PBEsol gives ZrVP [I4/mmm] a V/N of 15.0 A^3/atom. When ZrVP (Pnma) is measured, the volume is 15.39 Å³/atom (diffraction).
r²SCAN gives TaP [I41md] (-0.8% axial strain in the [110] direction) a V/N of 15.7 A^3/atom.
PBEsol predicts that SrCaN4 [C2] (+1% axial strain in the [010] direction) has a V/N of 13.7 A^3/atom.
N12 gives MnRu2Sn [R-3m] a V/N of 14.6 A^3/atom.
PET-OMat-S (machine-learned potential) gives Sr3HfTi2Pt6 [Cmmm] a V/N of 20.8 A^3/atom.
SevenNet-l3i5 (machine-learned potential) predicts that LaLuCN2O2 [P3m1] has a V/N of 15.0 A^3/atom.
PBEsol gives MgZn2WAs4 [I-42m] a V/N of 23.4 A^3/atom.
PBEsol predicts that AgHfSb [P4/nmm] has a V/N of 21.7 A^3/atom.
PBEsol gives Nb6TaZn [I4/mmm] a V/N of 17.2 A^3/atom.
PBEsol predicts that InTaSe4 [P2/c] (+2% axial strain in the [100] direction) has a V/N of 24.3 A^3/atom.
r2SCAN-L gives VPt [P4/mmm] (+1% axial strain in the [001] direction) a V/N of 14.3 A^3/atom. Measurements on unstrained VPt (P4/mmm) find a volume of 14.08 Å³/atom (diffraction).
TPSSh predicts that Cu2ZnGeTe2Se2 [P1] has a V/N of 24.4 A^3/atom.
vdW-DF-cx predicts that In2AlP2Sb [P3m1] has a V/N of 27.2 A^3/atom.
PET-OMAD-S (machine-learned potential) predicts that Mg2Nb2O7 [C2/m] has a V/N of 13.5 A^3/atom.
HSE06 gives LaYSeS [R3m] a V/N of 24.4 A^3/atom.
r2SCAN-L predicts that Ta3NbW2 [P4/mmm] has a V/N of 17.4 A^3/atom.
HISS predicts that CaFeRuGe2 [I-4m2] has a V/N of 17.4 A^3/atom.
HSE06 gives CdZn4S5 [R3m] a V/N of 21.0 A^3/atom.
PET-OMat-S+D3(BJ) (machine-learned potential) predicts that MgSiN2 [I-42d] (under an applied pressure of 15 GPa) has a V/N of 9.7 A^3/atom.
LDA predicts that Pb3SnTe4 [C2/m] has a V/N of 31.7 A^3/atom.
rVV10 gives YBrCl2 [P1] a V/N of 31.6 A^3/atom.
LDA gives MgZn3O4 [Amm2] a V/N of 12.0 A^3/atom.
r2SCAN+SOC gives HfSH2 [R3m] a V/N of 10.9 A^3/atom.
r²SCAN predicts that TiNi4Ga [Cmmm] has a V/N of 12.4 A^3/atom.
PET-MAD-S 1.6 (machine-learned potential) gives Pd3Cu [P63/mmc] a V/N of 14.2 A^3/atom.
HSE06 gives PbAl2HfSe6 [R-3] a V/N of 26.6 A^3/atom.
HSE06 gives In2GaAlSb3As [P1] ((001) plane strained biaxially by -1%) a V/N of 29.9 A^3/atom.
mBEEF gives CdZnSnSe4 [I-4] ((001) plane strained biaxially by -1%) a V/N of 28.3 A^3/atom.
r²SCAN predicts that CrMn2Ni [Fm-3m] ((001) plane strained biaxially by +2.4%) has a V/N of 14.0 A^3/atom.
OFR2 gives Sc2PdAl6 [P-3m1] a V/N of 17.4 A^3/atom.
PBEsol predicts that LiTiPtTl [F-43m] has a V/N of 16.0 A^3/atom.
LDA gives BaMgPF [P4/nmm] a V/N of 20.9 A^3/atom.